DFT results

B3 zinc(II) oxide, biaxially strained by +0.8% in the (110) plane | vdW-DF2 | cell volume per atom 13.2 Å³ per atom; vs measured: unstrained ZnO (P63mc): volume 11.80 Å³/atom (diffraction)